Calculated properties

formula; symmetry; system; functional; remark; result; experiment
NaTiSi2O6; C2/c; -; SCAN; -; largest spin moment on one atom 0.859 μB; -
Sc₂InAlN₄ (scandium indium aluminum nitride); P4/mmm; -; r2SCAN+SOC; -; "shear modulus (Hill average) 143.3 GPa; Young's modulus (Hill average) 347.8 GPa; elastic constant C11 427.2 GPa; elastic constant C12 66.83 GPa; elastic constant C13 124.7 GPa"; -
L11 CoPt; R-3m; -; DFT (PBE); -; volume 13.6 Å³/atom; CoPt (P4/mmm): volume = 13.34 Å³/atom (diffraction)
Nb-Al-Mo compound NbAlMo; P3m1; -; r2SCAN meta-GGA; -; volume 16.4 Å³/atom; -
Sr2Nb2O7; Cmc21; -; SCAN; doubtful: it includes the strain energy of another functional's geometry; formation energy -3.28 eV/atom; -
Ga₄Sb₃As; P-43m; +2% uniaxial strain along [001], other dimensions held; DFT (PBEsol); -; "mean distance to the nearest neighbour 2.577 Å; shortest distance from Sb to its first shell of neighbours 2.649 Å; longest distance from Sb to its first shell of neighbours 2.651 Å"; -
KFeTe₂ (potassium iron telluride); C2/c; -; MS2; -; largest spin moment on one atom 3.118 μB; -
YInN₂ (yttrium indium nitride); Cmmm; -; DFT (PBEsol); without LO-TO splitting; highest zone-center phonon 541 cm-1; -
In₂SbAs; P-4m2; -; TASK; -; theoretical smallest direct gap 0.327 eV; InAs0.50Sb0.50 (alloy, zinc blende, F-43m): band gap = 0.11 eV (film, 5 K, magneto-infrared transmission)
Ge₂InSb₃Te₄Se₄; Cm; -; DFT (PBE); -; density of states within about 0.4 eV of the Fermi level 0.284 states/eV per atom; -
Ru-Co compound Ru₃Co; Imm2; -; DFT-LDA; -; magnetic moment 0.00 μB/atom; -
SnSi₅Ge₆; C2; +1% uniaxial strain along [010]; SevenNet-l3i5 (machine-learned potential); -; volume 23.0 Å³/atom; -
CuAl3; Pm-3m; -; DFT-LDA; -; formation energy -0.05 eV/atom; -
NbW2Mo3; Cmm2; +3% biaxial strain in the (010) plane; r2SCAN meta-GGA; -; "longest distance from Mo to its first shell of neighbours 3.272 Å; strain normal to the (010) plane -2.678 %"; -
elemental bismuth (Bi); Fm-3m; -; r2SCAN+rVV10; -; "density of states within about 0.2 eV of the Fermi level 0.699 states/eV per atom; mean Fermi velocity 13.06 10⁵ m/s"; -
ZrTiCu2; Cm; -; DFT (PBEsol); -; theoretical band gap 0.00 eV; -
YSc₂N₃ (yttrium scandium nitride); P-3m1; -1.6% uniaxial strain along [1-100]; PET-OMAD-S+D3(BJ) (machine-learned potential); -; lowest optical phonon at the zone centre (negative if imaginary) 158.3 cm⁻¹; -
Hf3ZrO8; Pmm2; +1.6% biaxial strain in the (100) plane; rSCAN; -; electron effective mass 1.29 m_e; -
Ba₃SrZr₂O₈ (barium strontium zirconium oxide); Amm2; +1.5% uniaxial strain along [001]; r2SCAN meta-GGA; -; volume 16.7 Å³/atom; -
W-Pt compound W₄Pt₃; I4mm; -; r2SCAN+rVV10; -; density of states within about 0.2 eV of the Fermi level 0.569 states/eV per atom; -
CrNiAs8; P-31c; -; DFT (PBE); -; "lattice constant a 6.695 Å; lattice constant c 9.435 Å"; -
SbNbSe₂Te₂; P-6m2; -; PET-OMAD-S (machine-learned potential); doubtful: it includes the strain energy of another functional's geometry; formation energy -0.35 eV/atom; -
WTaCN; Pm; +4.5% biaxial strain in the (001) plane; SevenNet-0 (machine-learned potential); -; "energy relative to the unstrained cell 45.19 meV/atom; mean in-plane stress, positive in tension 11.05 GPa"; -
In₂AlGaO₆ (indium aluminum gallium oxide); R3; -1% biaxial strain in the (0001) plane; DFT (PBE); -; static dielectric constant 14.2; -
Cr-Fe-Ni-Cu compound CrFeNiCu; P4mm; -; optB86b-vdW; -; formation energy 0.13 eV/atom; -
Ba₃SrTa₂O₉ (barium strontium tantalum oxide); P-3m1; -4.5% biaxial strain in the (0001) plane; HSE06@PBE; -; theoretical band gap 4.99 eV; -
GeSn₂S₃Se₃; Cm; -; r2SCAN+rVV10; -; volume 23.6 Å³/atom; -
Ti₂CN; P3m1; +2.4% uniaxial strain along [0001]; GFN1-xTB (tight binding); -; volume 9.6 Å³/atom; -
CsTlF₃ (cesium thallium fluoride); Fm-3m; +2% biaxial strain in the (001) plane; DFT-LDA; -; volume 20.9 Å³/atom; -
Ag-Cu-Sn compound Ag₂CuSn; P-6m2; -; PET-MAD-S 1.6 (machine-learned potential); -; volume 18.0 Å³/atom; -
BiFe₂SbO₆; Cm; +2% biaxial strain in the (100) plane; r2SCAN meta-GGA; -; magnetic moment 1.00 μB/atom; -
FeSn2; Fmmm; -; DFT (PBEsol); doubtful: it includes the strain energy of another functional's geometry; formation energy -0.07 eV/atom; -